- cubic K3AlF6, -1% biaxial strain in the (001) plane: SevenNet-l3i5 (machine-learned potential) V/N 16.2 Å3/atom
- YbAu2 (P6/mmm, No. 191): OFR2 V/N 20.7 Å3/atom; vs observed: YbAu2 (I4/mmm): volume = 19.53 Å³/atom (diffraction)
- Ti2ZrMoSe8 (C2/m): rVV10 V/N 23.1 Å3/atom
- Fe4Ni3 (I4/mmm, No. 139): EAM (force field) (remark: doubtful: it relaxed to a cell whose proportions differ from the given one's by over 8%) V/N 11.6 Å3/atom
- Pt2Ni3In4 (P3m1, No. 156): HSE V/N 17.5 Å3/atom
- CsPbI3 (Cmcm, No. 63), -0.8% biaxial strain in the (001) plane: r²SCAN V/N 46.5 Å3/atom; vs observed: unstrained CsPbI3 (Pnma): volume = 47.46 Å³/atom (295 K, diffraction)
- C14H12O8S4 (P-1, No. 2): HSE06+D3 V/N 11.5 Å3/atom; vs observed: volume = 11.43 Å³/atom (100 K, diffraction)
- KTlAu2I4 (I222, No. 23), -2.4% biaxial strain in the (010) plane: GGA-PBEsol V/N 35.6 Å3/atom
- La2Sc4As2S (Cm, No. 8): MACE-MPA-0 (machine-learned potential) V/N 24.2 Å3/atom
- SrMg2Pd (Cmcm, No. 63): GGA-PBEsol V/N 24.5 Å3/atom
- CsMg2Cd2As3 (Pmmm, No. 47): r²SCAN V/N 27.5 Å3/atom
- H6VO3F3 (R3m, No. 160), at 6 GPa: PET-OMat-S+D3(BJ) (machine-learned potential) V/N 8.2 Å3/atom
- MoIrRu3Ni3 (P-4m2, No. 115): HSE V/N 12.6 Å3/atom
- ScNbO4 (P-4m2): r²SCAN V/N 10.6 Å3/atom
- coesite (SiO2) (C2/c, No. 15): MACE-MPA-0 (machine-learned potential) V/N 11.9 Å3/atom; vs observed: volume = 12.71 Å³/atom (diffraction)
- SnHfMoS6 (P3m1, No. 156), at 2 GPa: rev-vdW-DF2 V/N 20.1 Å3/atom
- Li2CaNb2O7 (I4/mmm, No. 139): SevenNet-0 (machine-learned potential) V/N 12.2 Å3/atom
- Sr3Sc2ZrO9 (P-3m1): GGA-PBEsol V/N 13.8 Å3/atom
- MgCd4S3Se2 (R3m): HSE V/N 26.3 Å3/atom
- TiNi4Au (F-43m, No. 216), at 5 GPa: optB88-vdW V/N 12.2 Å3/atom
- cubic PbHfO3 (Pm-3m, No. 221): GGA-PBEsol V/N 13.9 Å3/atom; vs observed: PbHfO3 (Pbam): volume = 13.97 Å³/atom (diffraction)
- YTi3N4 (P63/mmc, No. 194): r²SCAN V/N 10.5 Å3/atom
- SrAl2O4 (Ama2, No. 40): SevenNet-l3i5+D3(BJ) (machine-learned potential) V/N 13.9 Å3/atom; vs observed: SrAl2O4 (P21): volume = 13.71 Å³/atom (diffraction)
- NbO2 (Fm-3m): DFT-LDA V/N 10.1 Å3/atom; vs observed: NbO2 (I41/a): volume = 11.69 Å³/atom (diffraction)
- CoFe3Ni4 (P4/mmm, No. 123): EAM (force field) V/N 11.2 Å3/atom
- BaCu2O2 (I41/amd, No. 141): r²SCAN V/N 16.5 Å3/atom; vs observed: volume = 16.48 Å³/atom (diffraction)
- Y2AuPd3 (P4mm, No. 99), +1% uniaxial strain along [100]: r²SCAN V/N 19.6 Å3/atom
- Ni3Sb4 (C2/m, No. 12): PET-OMat-S (machine-learned potential) V/N 18.9 Å3/atom
- Al3B3N5Sb (Cm, No. 8): rev-vdW-DF2 V/N 14.9 Å3/atom
- Cd2Zn3Se3Te2 (R3m, No. 160), at 1 GPa: GGA-PBEsol V/N 26.4 Å3/atom
- Pb7SnSe8 (Fm-3m, No. 225), -1% biaxial strain in the (001) plane: r²SCAN V/N 28.7 Å3/atom
- LaZrAgN (Cmcm, No. 63), +2% biaxial strain in the (100) plane: r²SCAN V/N 20.1 Å3/atom